Ce2Ge5Pt3 [Ibam, orthorhombic] by r2SCAN → volume per atom 19 Å³/atom
La2AlO3N [I4mm] by HSE06 → calculated energy gap 2.2 eV
LaHf4Zn8 [P6/mmm], species: O2 by r2SCAN → energy released on O2 uptake 11.79 eV per molecule, first-step O2 uptake by mass 0.8 %
Mn3Os [P1, triclinic] by r2SCAN → ΔE_f -0.1 eV/atom
Pb6Se2SnTa [P-3m1, trigonal] by r2SCAN → ΔE_f -0.3 eV/atom
NTa2 [Pbcn, orthorhombic], ISPIN = 1 by r2SCAN → crystallographic density D_x 15.68 g/cm^3, atomization energy per atom 7.93 eV/atom, density of states at the Fermi level 0.376 per eV per atom; vs experiment: NTa2 (P63/mmc): cohesive energy = 7.98 eV per atom (atomization enthalpy at 298 K, thermochemical cycle); NTa2 (hexagonal, P63/mmc): density = 15600 kg/m³
Cl4CrLi2 [Cmmm, orthorhombic] by r2SCAN+U → crystallographic density D_x 2.47 g/cm^3, signed distance to the hull of all other phases (positive above) 16 meV per atom
V3Re [Fm-3m] by r2SCAN (remark: the magnetic order is undecided) → maximum atomic magnetic moment μ_max 0.15 μ_B, saturation magnetisation μ_0M_s 0.04 T, unsigned degree of spin polarisation at E_F 10 %, magnetic energy difference ΔE = E_other − E_FM (lowest-energy other order) 0.0 meV per magnetic atom
AgCsTe [Pnma, orthorhombic] by r2SCAN → volume per atom 42 Å³/atom
AuCsTe [Pnma, orthorhombic] by HSEsol → calculated energy gap 2.4 eV
CsBaSF [P4/nmm] by r2SCAN → volume per atom 31 Å³/atom
CrCs2Se2 [Ibam, orthorhombic] by r2SCAN+rVV10 → magnetic moment 0.0 μ_B/atom
BaFe4O7 [Pmmn] by r2SCAN+U → volume per atom 13 Å³/atom; vs experiment: BaFe4O7 (P63/m): volume = 13.27 Å³/atom (diffraction)
AgBiCl6Cs2 [P-3m1, trigonal] by the RPA on formation and cohesion (on PBEsol's orbitals) → random-phase-approximation (RPA) formation energy -1.49 eV/atom, RPA cohesive energy 2.78 eV/atom
KNa3O5W [C2/m, monoclinic] by HSE06 → calculated minimum direct band gap 5.39 eV
Lu3Ni2Pb4 [P-6, hexagonal] by r2SCAN → crystallographic density D_x 11.96 g/cm^3, signed distance to the hull of all other phases (positive above) 99 meV per atom, atomization energy per atom 4.04 eV/atom, density of states at the Fermi level 0.58 per eV per atom